Relaxed structures from a DFT study of Bi on Nb's site in LiNbO3 (R3c)

They can include metastable forms and reference structures, such as a clean host or a free molecule. Learned potentials proposed many of the starting structures, and made any amorphous part.

A periodic cell (BiLi38Nb37O114), relaxed in r2SCAN:
190
Lattice="7.7065 10.3818 4.6279 12.8441 -1.4831 -4.6279 -5.1376 11.8649 -4.6279" pbc="T T T"
O 8.449 8.945 -7.708
O 6.092 10.457 -7.707
O 8.58 11.743 -7.708
Li 5.126 8.858 -6.92
Li 10.317 8.89 -6.911
Li 7.689 13.378 -6.914
Bi 7.709 10.383 -6.293
Nb 10.278 5.937 -6.23
Nb 2.576 10.379 -6.23
Nb 10.272 14.829 -6.23
O 12.16 3.027 -5.359
O 9.279 4.57 -5.359
O 6.808 5.742 -5.359
O 11.951 5.755 -5.356
O 4.434 7.455 -5.353
O 9.592 7.473 -5.356
O 6.658 8.882 -5.363
O 1.578 9.021 -5.358
O 11.88 9.009 -5.352
O -0.889 10.203 -5.358
O 9.529 10.226 -5.358
O 1.888 11.926 -5.36
O 12.176 11.923 -5.359
O 6.933 12.041 -5.362
O 4.138 13.481 -5.36
O 9.288 13.468 -5.351
O 6.809 14.682 -5.351
O 11.955 14.651 -5.358
O 9.594 16.371 -5.357
O 11.851 17.916 -5.359
O 4.244 10.211 -5.348
Li 10.275 2.975 -4.62
Li 2.564 7.414 -4.611
Li 7.701 7.396 -4.611
Li 12.851 7.411 -4.61
Li 0.009 11.862 -4.62
Li 5.123 11.88 -4.614
Li 10.294 11.873 -4.61
Li 7.71 16.322 -4.61
Li 12.84 16.31 -4.62
Nb 10.256 0.028 -3.934
Nb 7.709 4.452 -3.921
Nb 12.849 4.451 -3.921
Nb 0.003 8.895 -3.922
Nb 5.158 8.901 -3.919
Nb 10.265 8.915 -3.919
Nb 2.571 13.345 -3.921
Nb 7.699 13.33 -3.92
Nb 12.842 13.348 -3.921
Nb -2.533 13.352 -3.933
Nb 10.273 17.798 -3.921
Nb 15.401 17.764 -3.935
O 10.953 1.545 -3.052
O 3.462 8.71 -3.05
O -1.568 11.988 -3.051
O 13.737 17.61 -3.052
O 8.592 -0.172 -3.048
O 5.825 1.541 -3.042
O 3.561 3.083 -3.043
O 8.698 3.088 -3.048
O 13.841 3.089 -3.043
O 6.03 4.27 -3.042
O 11.167 4.271 -3.048
O 3.254 5.982 -3.041
O 8.391 5.992 -3.045
O 13.533 5.989 -3.044
O 0.991 7.533 -3.045
O 6.123 7.528 -3.023
O 11.277 7.54 -3.049
O -1.675 8.714 -3.045
O 8.598 8.726 -3.043
O 13.744 8.722 -3.041
O 0.687 10.44 -3.047
O 5.832 10.436 -3.04
O 10.972 10.435 -3.021
O 16.102 10.439 -3.043
O 3.564 11.985 -3.044
O 8.695 11.98 -3.041
O 13.839 11.985 -3.041
O 0.895 13.169 -3.048
O 6.029 13.18 -3.022
O 11.168 13.168 -3.044
O 16.305 13.17 -3.042
O -1.872 14.892 -3.047
O 3.254 14.89 -3.041
O 8.383 14.893 -3.049
O 13.529 14.887 -3.047
O 0.993 16.433 -3.042
O 6.125 16.439 -3.041
O 11.269 16.433 -3.047
O 16.404 16.424 -3.047
O 3.46 17.621 -3.043
O 8.599 17.621 -3.045
O 10.957 19.339 -3.043
Li 7.707 1.488 -2.299
Li 0.002 5.933 -2.302
Li 5.137 5.93 -2.297
Li 10.279 5.941 -2.307
Li 15.414 5.932 -2.301
Li 2.577 10.375 -2.307
Li 7.709 10.381 -2.289
Li 12.85 10.38 -2.296
Li 0.008 14.83 -2.298
Li 5.138 14.834 -2.296
Li 10.268 14.828 -2.307
Li 15.411 14.827 -2.298
Li 7.709 19.279 -2.302
Nb 0.005 2.969 -1.604
Nb 5.143 2.975 -1.613
Nb 10.277 2.979 -1.6
Nb 2.576 7.422 -1.611
Nb 7.702 7.414 -1.602
Nb 12.837 7.417 -1.612
Nb 17.979 7.417 -1.605
Nb 0.011 11.858 -1.6
Nb 5.141 11.87 -1.603
Nb 10.28 11.861 -1.602
Nb 15.404 11.864 -1.613
Nb 2.575 16.305 -1.613
Nb 7.71 16.306 -1.612
Nb 12.833 16.308 -1.6
Nb 5.14 20.759 -1.604
O 1.893 0.062 -0.739
O 4.148 1.603 -0.734
O 1.682 2.792 -0.733
O 6.811 2.792 -0.726
O 4.455 4.507 -0.73
O 9.582 4.517 -0.734
O 1.576 6.058 -0.732
O 6.717 6.05 -0.724
O 11.849 6.055 -0.73
O 4.246 7.234 -0.725
O 9.382 7.242 -0.729
O 14.517 7.235 -0.73
O 1.889 8.959 -0.731
O 7.024 8.957 -0.727
O 12.165 8.958 -0.726
O 17.294 8.959 -0.734
O 4.15 10.502 -0.73
O 9.283 10.502 -0.726
O 14.422 10.502 -0.729
O 19.552 10.505 -0.74
O 1.69 11.692 -0.732
O 6.815 11.688 -0.725
O 11.954 11.69 -0.722
O 17.089 11.69 -0.732
O 4.452 13.405 -0.724
O 9.59 13.403 -0.73
O 14.729 13.401 -0.728
O 11.85 14.937 -0.733
O 1.582 14.953 -0.727
O 6.711 14.953 -0.726
O 4.245 16.138 -0.728
O 9.384 16.133 -0.729
O 1.884 17.853 -0.734
O 7.029 17.854 -0.733
O 4.147 19.395 -0.734
O 1.678 20.578 -0.739
Li 2.569 4.457 0.011
Li 7.706 4.451 0.016
Li 5.14 8.898 0.012
Li 10.278 8.9 0.012
Li 15.41 8.895 0.011
Li 7.706 13.349 0.012
Li 12.846 13.346 0.016
Li 2.573 13.35 0.016
Li 5.146 17.796 0.011
Nb 5.138 5.934 0.712
Nb 10.276 5.936 0.707
Nb 2.573 10.381 0.707
Nb 7.708 10.382 0.712
Nb 12.845 10.38 0.712
Nb 5.141 14.831 0.712
Nb 10.274 14.828 0.708
O 3.463 5.753 1.586
O 5.823 7.472 1.585
O 10.963 7.476 1.582
O 3.564 9.015 1.582
O 8.701 9.019 1.585
O 13.838 9.019 1.587
O 6.03 10.202 1.584
O 11.17 10.202 1.585
O 8.392 11.923 1.585
O 6.131 13.469 1.586
O 8.595 14.652 1.581
O 5.822 16.371 1.587
Li 7.707 7.417 2.32
Li 5.141 11.864 2.321
Li 10.276 11.863 2.321
Li 7.709 10.382 4.582

A periodic cell (BiLi38Nb37O114, charge +2), relaxed in r2SCAN:
190
Lattice="7.7065 10.3818 4.6279 12.8441 -1.4831 -4.6279 -5.1376 11.8649 -4.6279" pbc="T T T"
O 8.68 11.006 -7.932
O 8.667 9.466 -7.805
O 6.081 10.474 -7.595
Li 5.119 8.84 -6.92
Li 10.378 8.964 -6.873
Li 7.602 13.538 -6.774
Nb 10.273 5.99 -6.252
Nb 2.603 10.34 -6.251
Nb 10.242 14.814 -6.24
Bi 7.608 10.36 -6.087
O 12.142 3.026 -5.364
O 9.262 4.6 -5.387
O 6.8 5.738 -5.376
O 11.926 5.766 -5.353
O 9.575 7.524 -5.376
O 6.64 8.754 -5.364
O 1.597 9.012 -5.352
O -0.862 10.185 -5.373
O 4.265 10.19 -5.352
O 1.91 11.916 -5.364
O 12.182 11.908 -5.361
O 6.899 12.121 -5.397
O 9.233 13.443 -5.383
O 4.143 13.476 -5.373
O 11.925 14.597 -5.383
O 11.852 17.899 -5.366
O 4.409 7.443 -5.34
O 11.867 9.023 -5.344
O 9.5 10.272 -5.317
O 6.789 14.702 -5.338
O 9.591 16.349 -5.345
Li 10.271 2.976 -4.637
Li 7.716 7.346 -4.598
Li 2.557 7.39 -4.596
Li 12.844 7.418 -4.607
Li 0.084 11.775 -4.627
Li 5.107 11.893 -4.599
Li 10.299 11.901 -4.62
Li 12.722 16.237 -4.632
Li 7.703 16.325 -4.602
Nb 15.27 17.605 -4.178
Nb -2.322 13.292 -4.118
Nb 7.747 4.455 -3.968
Nb 2.556 13.275 -3.969
Nb 10.283 0.015 -3.904
Nb 12.822 4.455 -3.923
Nb 0.022 8.891 -3.912
Nb 5.114 8.876 -3.885
Nb 10.262 8.91 -3.892
Nb 12.84 13.334 -3.911
Nb 7.716 13.36 -3.877
Nb 10.26 17.795 -3.928
O 5.846 1.539 -3.066
O 8.697 3.092 -3.062
O 6.027 4.284 -3.059
O 11.142 4.276 -3.051
O 8.378 5.997 -3.063
O 5.843 10.43 -3.074
O -1.476 11.952 -3.086
O 3.576 11.975 -3.058
O 11.155 13.162 -3.055
O 3.291 14.867 -3.058
O 13.52 14.891 -3.069
O 0.988 16.406 -3.052
O 11.281 16.434 -3.065
O 16.402 16.566 -3.061
O 13.755 17.651 -3.055
O 8.606 -0.177 -3.043
O 10.971 1.55 -3.047
O 3.553 3.059 -3.03
O 13.804 3.081 -3.036
O 3.245 5.97 -3.033
O 13.528 5.979 -3.047
O 0.984 7.513 -3.037
O 6.096 7.516 -3
O 11.272 7.532 -3.045
O -1.659 8.747 -3.033
O 3.435 8.704 -3.028
O 8.58 8.728 -3.043
O 13.75 8.709 -3.046
O 0.725 10.43 -3.046
O 10.977 10.43 -3.011
O 16.109 10.432 -3.04
O 8.68 11.975 -3.044
O 13.837 11.976 -3.043
O 0.922 13.181 -3.039
O 6.032 13.178 -3.02
O 16.298 13.171 -3.045
O -1.969 14.796 -3.04
O 8.404 14.912 -3.037
O 6.127 16.434 -3.038
O 3.453 17.622 -3.035
O 8.603 17.622 -3.033
O 10.97 19.333 -3.044
Li 7.727 1.467 -2.334
Li -0.02 5.921 -2.306
Li 15.407 5.913 -2.319
Li 5.119 5.952 -2.301
Li 10.268 5.95 -2.309
Li 2.586 10.362 -2.286
Li 7.706 10.377 -2.265
Li 12.855 10.367 -2.304
Li -0.029 14.818 -2.277
Li 5.192 14.807 -2.301
Li 10.28 14.831 -2.294
Li 15.405 14.847 -2.311
Li 7.726 19.276 -2.305
Nb 5.22 3.044 -1.694
Nb 2.624 16.155 -1.715
Nb 5.188 20.719 -1.654
Nb -0.007 2.967 -1.593
Nb 10.26 2.991 -1.6
Nb 2.552 7.395 -1.592
Nb 7.692 7.409 -1.6
Nb 12.839 7.403 -1.61
Nb 17.94 7.417 -1.619
Nb 0.025 11.85 -1.591
Nb 5.142 11.863 -1.598
Nb 10.288 11.858 -1.599
Nb 15.421 11.861 -1.61
Nb 7.709 16.317 -1.589
Nb 12.824 16.314 -1.603
O 4.248 1.552 -0.764
O 1.687 20.587 -0.752
O 6.83 2.796 -0.739
O 4.442 4.468 -0.73
O 9.56 4.521 -0.727
O 1.551 6.034 -0.724
O 6.704 6.039 -0.723
O 11.842 6.045 -0.731
O 4.229 7.203 -0.717
O 9.372 7.234 -0.732
O 14.528 7.215 -0.734
O 1.887 8.941 -0.717
O 7.013 8.949 -0.725
O 12.181 8.95 -0.746
O 17.307 8.94 -0.703
O 4.156 10.487 -0.739
O 9.277 10.505 -0.732
O 14.429 10.489 -0.747
O 19.54 10.492 -0.729
O 1.712 11.679 -0.73
O 6.816 11.682 -0.731
O 11.956 11.691 -0.726
O 17.087 11.679 -0.712
O 4.454 13.403 -0.726
O 9.59 13.401 -0.727
O 14.73 13.401 -0.735
O 1.583 14.934 -0.735
O 11.849 14.941 -0.731
O 6.702 14.957 -0.721
O 9.377 16.127 -0.713
O 4.225 16.152 -0.722
O 1.806 17.785 -0.742
O 7.025 17.861 -0.722
O 4.138 19.425 -0.723
O 1.627 2.743 -0.635
Li 2.521 4.434 0.03
Li 7.693 4.461 -0.026
Li 5.131 8.881 0
Li 10.282 8.904 -0.019
Li 15.416 8.891 0.004
Li 2.581 13.331 0.033
Li 7.707 13.342 0.015
Li 12.848 13.335 -0.039
Li 5.15 17.819 0.022
Nb 5.128 5.915 0.713
Nb 10.271 5.915 0.702
Nb 2.571 10.383 0.705
Nb 7.702 10.378 0.705
Nb 12.88 10.37 0.695
Nb 5.139 14.832 0.721
Nb 10.273 14.811 0.718
O 11.192 10.166 1.527
O 3.445 5.7 1.58
O 5.813 7.449 1.586
O 10.977 7.462 1.566
O 3.575 9.008 1.585
O 8.706 9.013 1.559
O 13.86 9.008 1.584
O 6.034 10.194 1.596
O 8.374 11.92 1.593
O 6.121 13.474 1.6
O 8.6 14.632 1.607
O 5.787 16.397 1.58
Li 7.71 7.435 2.131
Li 10.271 11.795 2.173
Li 5.144 11.861 2.329
O 9.68 10.471 3.728
Li 7.744 10.371 4.329

A periodic cell (BiLi38Nb37O114, charge +4), relaxed in r2SCAN with forces of up to 0.16 eV/Å left:
190
Lattice="7.7065 10.3818 4.6279 12.8441 -1.4831 -4.6279 -5.1376 11.8649 -4.6279" pbc="T T T"
O 8.425 9.027 -7.748
O 6.174 10.505 -7.722
Li 5.078 8.879 -6.94
Li 10.281 8.897 -6.909
Li 7.603 13.55 -6.832
Nb 10.275 5.96 -6.24
Bi 7.616 10.248 -6.184
Nb 2.573 10.33 -6.21
Nb 10.261 14.812 -6.229
O 6.964 12.045 -5.46
O 12.132 3.035 -5.394
O 9.281 4.563 -5.354
O 6.806 5.73 -5.371
O 11.937 5.766 -5.364
O 9.561 7.474 -5.36
O 6.601 8.745 -5.351
O 4.272 10.173 -5.376
O 9.515 10.241 -5.431
O 1.932 11.918 -5.363
O 12.185 11.906 -5.358
O 9.253 13.447 -5.384
O 11.951 14.608 -5.385
O 6.792 14.671 -5.355
O 4.388 7.409 -5.319
O 1.575 9.001 -5.329
O 11.859 8.999 -5.345
O -0.88 10.203 -5.35
O 4.134 13.486 -5.345
O 9.607 16.353 -5.336
O 11.854 17.923 -5.34
O 12.34 0.18 -5.082
Li 10.288 11.877 -4.653
Li 10.292 2.964 -4.616
Li 7.699 7.349 -4.554
Li 2.529 7.396 -4.591
Li 12.83 7.419 -4.59
Li 0.165 11.749 -4.629
Li 5.121 11.877 -4.627
Li 7.696 16.307 -4.607
Li 12.805 16.272 -4.626
O 13.403 0.709 -4.223
Nb -2.219 13.248 -4.153
Nb 7.785 4.452 -3.965
Nb 10.203 0.056 -3.894
Nb 12.818 4.468 -3.911
Nb -0.01 8.881 -3.91
Nb 5.114 8.875 -3.879
Nb 10.262 8.893 -3.91
Nb 2.565 13.33 -3.908
Nb 7.71 13.327 -3.916
Nb 12.838 13.331 -3.908
Nb 15.393 17.749 -3.946
Nb 10.256 17.785 -3.908
O 5.815 1.565 -3.07
O 10.942 1.576 -3.058
O 6.014 4.306 -3.075
O 11.137 4.278 -3.051
O 8.573 8.726 -3.056
O 5.826 10.426 -3.07
O 16.058 10.441 -3.065
O 6.025 13.147 -3.058
O 0.876 13.151 -3.058
O 11.157 13.162 -3.053
O 16.296 13.169 -3.051
O -2.004 14.786 -3.06
O 13.51 14.884 -3.056
O 10.954 19.358 -3.061
O 8.604 -0.149 -3.01
O 3.486 3.065 -2.963
O 8.673 3.076 -3.035
O 13.822 3.135 -3.02
O 3.248 5.967 -3.033
O 8.38 5.987 -3.043
O 13.51 6.001 -3.041
O 0.991 7.53 -3.032
O 6.101 7.522 -2.992
O 11.256 7.544 -3.032
O -1.699 8.703 -3.043
O 3.425 8.7 -3.027
O 13.731 8.719 -3.031
O 0.681 10.426 -3.045
O 10.956 10.432 -3.041
O -1.575 11.922 -3.039
O 3.556 11.97 -3.043
O 8.685 11.967 -3.047
O 13.839 11.984 -3.002
O 3.246 14.89 -3.037
O 8.373 14.882 -3.043
O 0.977 16.418 -3.034
O 6.121 16.44 -3.027
O 11.271 16.43 -3.037
O 16.39 16.43 -3.044
O 3.451 17.632 -3.033
O 8.597 17.613 -3.024
O 13.734 17.629 -3.031
Li 5.135 14.807 -2.394
Li 10.247 14.815 -2.361
Li 7.691 1.464 -2.256
Li 15.396 5.918 -2.298
Li -0.005 6.049 -2.279
Li 5.136 5.987 -2.307
Li 10.273 5.952 -2.284
Li 2.567 10.368 -2.304
Li 7.696 10.379 -2.287
Li 12.836 10.366 -2.307
Li -0.041 14.792 -2.28
Li 15.376 14.821 -2.301
Li 7.706 19.263 -2.305
Nb 5.258 3.1 -1.724
Nb 2.485 16.295 -1.664
Nb 10.251 2.989 -1.585
Nb 2.548 7.409 -1.597
Nb 7.7 7.415 -1.589
Nb 12.839 7.408 -1.589
Nb 17.98 7.385 -1.612
Nb 0.018 11.834 -1.578
Nb 10.296 11.841 -1.615
Nb 15.423 11.838 -1.615
Nb 5.12 11.854 -1.61
Nb 7.704 16.298 -1.593
Nb 12.855 16.348 -1.622
Nb 5.168 20.736 -1.626
O 4.29 1.546 -0.752
O 17.182 11.639 -0.771
O 6.809 11.663 -0.753
O 1.689 20.519 -0.768
O 1.903 0.092 -0.718
O 6.82 2.8 -0.731
O 4.428 4.465 -0.711
O 9.571 4.529 -0.714
O 1.546 6.047 -0.733
O 6.706 6.035 -0.723
O 11.84 6.058 -0.713
O 4.233 7.211 -0.716
O 9.377 7.248 -0.723
O 14.523 7.219 -0.726
O 1.873 8.942 -0.709
O 7.022 8.952 -0.702
O 12.179 8.965 -0.716
O 17.449 9.008 -0.727
O 4.147 10.489 -0.725
O 9.288 10.512 -0.71
O 14.47 10.492 -0.699
O 1.694 11.669 -0.73
O 11.964 11.673 -0.733
O 4.448 13.402 -0.746
O 9.608 13.393 -0.726
O 14.77 13.384 -0.73
O 1.591 14.938 -0.716
O 6.71 14.934 -0.712
O 11.887 14.902 -0.714
O 9.381 16.11 -0.719
O 4.232 16.168 -0.748
O 1.888 17.842 -0.702
O 7.026 17.852 -0.722
O 4.151 19.43 -0.704
O 1.494 2.798 -0.554
Li 7.744 13.288 -0.271
Li 12.926 13.278 -0.092
Li 2.61 22.035 -0.112
Li 7.718 4.464 0.013
Li 5.129 8.899 -0.009
Li 10.282 8.903 -0.009
Li 15.426 8.851 0.005
Li 2.564 13.305 0.008
Li 5.15 17.848 -0.018
Li 2.543 4.521 0.103
Nb 10.421 14.83 0.621
Nb 5.019 14.956 0.587
Nb 5.12 5.944 0.69
Nb 10.265 5.925 0.721
Nb 2.546 10.351 0.708
Nb 7.691 10.38 0.703
Nb 12.863 10.364 0.716
O 3.458 5.709 1.58
O 5.811 7.464 1.584
O 10.95 7.485 1.605
O 3.567 9.022 1.61
O 13.851 9.019 1.608
O 8.702 9.059 1.613
O 6.033 10.218 1.599
O 11.183 10.198 1.593
O 8.354 11.97 1.575
O 6.006 13.406 1.567
O 8.598 14.724 1.578
O 5.814 16.349 1.589
Li 10.228 11.802 2.034
Li 4.984 11.776 2.186
Li 7.711 7.435 2.303
Nb 7.541 13.587 2.626

A periodic cell (BiLi38Nb37O114, charge -2), relaxed in r2SCAN:
190
Lattice="7.7065 10.3818 4.6279 12.8441 -1.4831 -4.6279 -5.1376 11.8649 -4.6279" pbc="T T T"
Li 7.704 10.381 -9.223
O 8.486 8.89 -7.765
O 6.028 10.454 -7.767
O 8.611 11.801 -7.764
Li 5.133 8.869 -6.918
Li 10.306 8.907 -6.917
Li 7.684 13.368 -6.917
Nb 10.269 5.94 -6.226
Nb 2.582 10.385 -6.226
Bi 7.708 10.382 -6.154
Nb 10.274 14.82 -6.226
O 12.165 3.017 -5.356
O 9.271 4.571 -5.352
O 11.946 5.743 -5.356
O 1.571 9.032 -5.356
O -0.898 10.206 -5.357
O 1.895 11.935 -5.353
O 11.96 14.642 -5.353
O 9.608 16.372 -5.356
O 11.858 17.924 -5.356
O 6.78 5.734 -5.349
O 4.318 7.401 -5.319
O 9.594 7.459 -5.334
O 6.518 8.71 -5.308
O 11.985 8.937 -5.319
O 4.235 10.212 -5.334
O 9.749 10.188 -5.306
O 12.198 11.903 -5.349
O 6.855 12.248 -5.307
O 4.147 13.51 -5.349
O 9.297 13.476 -5.333
O 6.822 14.81 -5.319
Li 10.281 2.979 -4.601
Li 2.527 7.426 -4.577
Li 7.7 7.356 -4.598
Li 12.859 7.374 -4.577
Li 0.01 11.856 -4.601
Li 5.092 11.903 -4.6
Li 10.332 11.89 -4.6
Li 7.739 16.347 -4.577
Li 12.834 16.312 -4.6
Nb 10.259 0.016 -3.92
Nb 7.703 4.447 -3.916
Nb 12.87 4.453 -3.928
Nb -0.008 8.875 -3.928
Nb 5.191 8.868 -3.915
Nb 10.277 8.959 -3.915
Nb 7.656 13.319 -3.914
Nb 12.85 13.345 -3.916
Nb -2.545 13.355 -3.92
Nb 2.571 13.353 -3.916
Nb 10.261 17.816 -3.928
Nb 15.409 17.774 -3.919
O 11.175 4.281 -3.06
O 8.589 8.735 -3.052
O 0.69 10.431 -3.061
O 5.841 10.441 -3.051
O 8.694 11.969 -3.052
O 11.259 16.436 -3.061
O 8.575 -0.156 -3.044
O 5.843 1.545 -3.033
O 10.95 1.564 -3.038
O 3.567 3.075 -3.044
O 8.691 3.102 -3.039
O 13.851 3.082 -3.042
O 6.021 4.275 -3.038
O 3.249 5.948 -3.01
O 8.379 6.005 -3.048
O 13.557 5.98 -3.042
O 0.972 7.518 -3.043
O 11.335 7.522 -3.047
O -1.686 8.713 -3.042
O 3.417 8.671 -3.047
O 13.777 8.737 -3.01
O 16.107 10.449 -3.044
O -1.55 11.983 -3.038
O 3.583 11.989 -3.049
O 13.841 11.975 -3.039
O 0.912 13.171 -3.04
O 11.163 13.152 -3.048
O 16.293 13.186 -3.033
O -1.852 14.9 -3.044
O 3.263 14.896 -3.038
O 13.522 14.873 -3.039
O 8.372 14.953 -3.046
O 0.988 16.415 -3.034
O 16.401 16.402 -3.044
O 6.098 16.46 -3.01
O 3.45 17.623 -3.044
O 8.595 17.648 -3.042
O 13.723 17.599 -3.038
O 10.959 19.352 -3.042
O 6.078 7.503 -2.926
O 11.017 10.41 -2.925
O 6.029 13.233 -2.926
Li 7.724 1.5 -2.287
Li 0.007 5.926 -2.293
Li 5.125 5.911 -2.262
Li 15.418 5.941 -2.293
Li 10.286 5.954 -2.325
Li 2.584 10.364 -2.325
Li 7.709 10.382 -2.27
Li 12.872 10.381 -2.262
Li 0.008 14.809 -2.287
Li 10.255 14.829 -2.325
Li 15.393 14.837 -2.286
Li 5.128 14.854 -2.262
Li 7.699 19.279 -2.293
Nb 0.02 2.966 -1.597
Nb 5.146 2.968 -1.605
Nb 10.315 2.993 -1.588
Nb 2.593 7.445 -1.619
Nb 7.702 7.411 -1.593
Nb 12.809 7.42 -1.619
Nb 17.974 7.431 -1.598
Nb 0.006 11.819 -1.589
Nb 5.14 11.872 -1.593
Nb 10.284 11.861 -1.593
Nb 15.41 11.869 -1.605
Nb 2.569 16.307 -1.605
Nb 7.722 16.28 -1.619
Nb 12.804 16.334 -1.588
Nb 5.13 20.748 -1.597
O 1.713 2.807 -0.763
O 17.267 8.978 -0.763
O 4.145 19.361 -0.764
O 1.897 0.057 -0.736
O 4.166 1.594 -0.744
O 6.819 2.801 -0.72
O 4.465 4.511 -0.726
O 9.573 4.541 -0.744
O 6.742 6.045 -0.69
O 1.566 6.06 -0.74
O 11.857 6.053 -0.711
O 4.245 7.224 -0.707
O 14.522 7.224 -0.741
O 9.394 7.26 -0.736
O 1.885 8.954 -0.711
O 7.029 8.959 -0.715
O 12.175 8.961 -0.706
O 4.162 10.483 -0.735
O 9.281 10.504 -0.715
O 14.414 10.508 -0.726
O 19.556 10.512 -0.737
O 1.717 11.687 -0.745
O 6.817 11.683 -0.716
O 11.948 11.715 -0.689
O 17.09 11.709 -0.744
O 4.436 13.387 -0.69
O 9.57 13.403 -0.735
O 14.72 13.402 -0.72
O 1.587 14.943 -0.72
O 11.834 14.919 -0.744
O 6.705 14.96 -0.707
O 4.246 16.127 -0.726
O 9.383 16.14 -0.711
O 1.869 17.843 -0.744
O 7.036 17.862 -0.74
O 1.673 20.578 -0.737
Li 7.718 4.448 0.021
Li 2.578 4.468 0.005
Li 5.142 8.89 0.021
Li 10.283 8.905 0.021
Li 15.396 8.895 0.004
Li 2.564 13.341 0.021
Li 7.7 13.351 0.021
Li 12.843 13.358 0.021
Li 5.152 17.783 0.005
Nb 5.143 5.93 0.728
Nb 10.266 5.936 0.706
Nb 2.578 10.389 0.706
Nb 7.708 10.382 0.72
Nb 12.845 10.386 0.728
Nb 5.135 14.828 0.728
Nb 10.279 14.82 0.706
O 3.468 5.764 1.595
O 5.83 7.474 1.589
O 10.958 7.487 1.572
O 3.577 9.015 1.571
O 8.694 9.014 1.59
O 13.829 9.019 1.594
O 6.031 10.213 1.59
O 11.166 10.209 1.589
O 8.401 11.919 1.59
O 6.13 13.463 1.589
O 8.59 14.644 1.572
O 5.828 16.364 1.594
Li 7.702 7.412 2.335
Li 5.14 11.872 2.335
Li 10.284 11.863 2.335
